First-principles data

Within r2SCAN+rVV10, C8H8Br2 [P21/c] is found to have a volume of 11 Å³/atom. In experiments on it, the volume is 11.60 Å³/atom (133 K, diffraction).
Within r2SCAN+rVV10, Rb3Bi2ZrTe6 [C2/m] is found to have a volume of 37 Å³/atom.
Within r2SCAN, CaZr2Ir2 [I4/mmm] is found to have a volume of 22 Å³/atom.
C26H28Cl2CuN4O8 [P-1] was studied in r2SCAN+rVV10, where its volume equals 9 Å³/atom.
Within r2SCAN, In3Sn [C2/m] is found to have a volume of 27 Å³/atom.
Within r2SCAN+rVV10, Rb2NaScBr6 [I4/m] is found to have a volume of 32 Å³/atom.
Within r2SCAN+rVV10, Rb3K2InI6 [C2/m] is found to have a volume of 46 Å³/atom.
CsRbGeSe2S [C2/m] was studied in r2SCAN+rVV10, where its volume equals 34 Å³/atom.
Rb4La3CeSe8 [R-3m] was studied in r2SCAN+rVV10, where its volume equals 33 Å³/atom.
CsBr2F [P4/mmm] was studied in r2SCAN+rVV10, where its volume equals 32 Å³/atom.
Within r2SCAN+rVV10, CsAuPSe2S [C2/m] is found to have a volume of 29 Å³/atom.
Pd3Zn [I4/mmm] was studied in r2SCAN, where its volume equals 15 Å³/atom.
Within r2SCAN, La2FeN3 [C2/c] is found to have a volume of 15 Å³/atom.
Within r2SCAN, RbOsNbO6 [Cm] is found to have a volume of 15 Å³/atom.
Within r2SCAN+U, Sr2Cu2CoAlO7 [Ima2] is found to have a volume of 12 Å³/atom.
HfFeGe2 [P4/nmm] was studied in r2SCAN, where its volume equals 16 Å³/atom.
Within r2SCAN, BiGeF5 [P1] is found to have a volume of 16 Å³/atom.
BaIr2In3 [Cmcm] was studied in r2SCAN, where its volume equals 24 Å³/atom.
Within r2SCAN, La2Y2Sn2O [I4/mmm] is found to have a volume of 27 Å³/atom.
NaPaNp2O8 [C2] was studied in r2SCAN, where its volume equals 13 Å³/atom.
Within r2SCAN, Ba3MgSn2 [Ibam] is found to have a volume of 40 Å³/atom.
Within r2SCAN, Sc6IrAu5 [Cmmm] is found to have a volume of 19 Å³/atom.
Within r2SCAN, Li3Np3TiS8 [R-3m] is found to have a volume of 22 Å³/atom.
Ti4Nb4Pt [Fmmm] was studied in r2SCAN, where its volume equals 17 Å³/atom.
Within r2SCAN, SrPdAuAs2 [P4/nmm] is found to have a volume of 21 Å³/atom.
Within r2SCAN, Mg2PdGa2 [C2/m] is found to have a volume of 18 Å³/atom.
Rb2AgCaI5 [Cmc21] was studied in r2SCAN+rVV10, where its volume equals 40 Å³/atom.
Nb5Mo4Zn [P4/mmm] was studied in r2SCAN, where its volume equals 17 Å³/atom.
Within r2SCAN, AgZn11Ga17 [Cm] is found to have a volume of 17 Å³/atom.
Ni2CoTi3(PO4)6 [P1] was studied in r2SCAN+U, where its volume equals 12 Å³/atom.
Within r2SCAN+rVV10, RaSiAs2 [I-42d] is found to have a volume of 28 Å³/atom.
Within r2SCAN, BaPt4Ga4 [P42/nmc] is found to have a volume of 19 Å³/atom.